Simulation summary

RhCo4Ga5 in P4/mmm, +1% uniaxial strain along [001] | SevenNet-l3i5 (machine-learned potential) | atomic volume 12.5 Å3/atom
Li2TeF6 in #162, P-31m ordered phase, 67% dissimilar pairs | DFT-HSE06 | atomic volume 11.6 Å3/atom
MoWY2Ge2C in #8, +3% strain applied along the [001] axis | DFT-PBEsol | atomic volume 17.9 Å3/atom
BiSr4Br5 in #12 | BLYP | atomic volume 43.5 Å3/atom
Zr4Sr4O11 in #38 | DFT-PBEsol | atomic volume 14.5 Å3/atom
Sn3Cd5 in #123 | DFT-HSE06 (remark: doubtful: it relaxed to a cell whose proportions differ from the given one's by over 8%) | atomic volume 24.7 Å3/atom
Cu2NiBa in #160 | DFT-r2SCAN | atomic volume 20.5 Å3/atom
Cd2Ni3Ir3 in #47 | DFT-r2SCAN | atomic volume 14.1 Å3/atom
Mg3PN3 in #194 | DFT-HSE06 | atomic volume 12.9 Å3/atom
Ti3ZrSe8 in #166 | rev-vdW-DF2 | atomic volume 23.3 Å3/atom
NiPdBa2Sb2 in #187, (0001)-plane biaxial strain: -1.2% | HISS | atomic volume 28.7 Å3/atom
Ca5B3O9F in #8 | DFT-r2SCAN | atomic volume 12.7 Å3/atom [measured: volume = 12.59 Å³/atom (diffraction)]
OsBeSi in #107 | DFT-r2SCAN | atomic volume 11.3 Å3/atom
NiSeTe in #198, P = 7.5 GPa | LDA+U | atomic volume 16.6 Å3/atom
wolframite-type MoNiO4 in #13, -0.8% strain applied along the [010] axis | DFT-r2SCAN | atomic volume 10.5 Å3/atom
Ba2ZnO3 in Immm, +2% uniaxial strain along [100] | PET-OMat-S (machine-learned potential) | atomic volume 18.5 Å3/atom [measured: unstrained Ba2ZnO3 (C2/c): volume = 17.36 Å³/atom (diffraction)]
SrAuAs in P-6m2 | PET-OMAD-S (machine-learned potential) | atomic volume 24.3 Å3/atom
InSb in #12 | PET-MAD-S 1.6 (machine-learned potential) (remark: doubtful: it relaxed to a cell whose proportions differ from the given one's by over 8%) | atomic volume 27.2 Å3/atom [measured: InSb (F-43m): volume = 33.98 Å³/atom (diffraction)]
Sn2AuPdNi8 in #2 | DFT-r2SCAN | atomic volume 12.9 Å3/atom
Rh3Zn2In in P4/mmm | DFT-PBEsol | atomic volume 14.1 Å3/atom
CdSbO2Cl in C2/m | DFT-HSE06 | atomic volume 18.4 Å3/atom
Ti4NbGa3 in I4/mmm | DFT-PBEsol | atomic volume 15.6 Å3/atom
Ag5Au3 in P4/mmm | EAM (force field) | atomic volume 17.0 Å3/atom
ScTlS2O8 in P-3m1 | DFT-PBEsol | atomic volume 15.7 Å3/atom
AgPd2Cr in #123, P = 16 GPa | OFR2 | atomic volume 13.8 Å3/atom
AlCuF6 in #148 | SevenNet-l3i5 (machine-learned potential) | atomic volume 11.5 Å3/atom
4H-GeC | MACE-MPA-0 (machine-learned potential) | atomic volume 12.4 Å3/atom
BiPu4As3 in #221 | PET-OMat-S (machine-learned potential) | atomic volume 27.2 Å3/atom
SnZrHf2S8 in #1 | SevenNet-l3i5+D3(BJ) (machine-learned potential) | atomic volume 22.0 Å3/atom
Sn4CuAuPd2 in #164 | r²SCAN+SOC | atomic volume 20.2 Å3/atom
In2Os in #70 | DFT-PBEsol | atomic volume 17.9 Å3/atom
Al3B3Sb4As2 in P3m1, -1.6% biaxial strain in the (0001) plane | DFT-HSE06 | atomic volume 21.1 Å3/atom